DFT results

According to optB88-vdW, trigonal ZrSiO₄ (space group No. 164) has a volume of 23 Å³ per atom. Experimentally, ZrSiO4 (I41/amd) has a volume of 10.88 Å³/atom (diffraction). According to PBEsol+SOC, HgZn3S3Se (space group P3m1) (remark: doubtful: it includes the strain energy of another functional's geometry) has an energy of formation of -0.6 eV per atom. At the DFT (PBE) level, CdZnS2 (space group P3m1) shows a lattice constant a of 4.008 Å, a lattice constant c of 6.630 Å, a density of 4.355 g/cm³, a mean distance to the nearest neighbour of 2.412 Å, a shortest distance from S to its first shell of neighbours of 2.351 Å and a longest distance from S to its first shell of neighbours of 2.558 Å. At the hybrid DFT (HSE06) level, rhombohedral AgCrSeTe (space group No. 160) (+3% biaxial strain in the (0001) plane) shows a largest spin moment on one atom of 3.342 μB.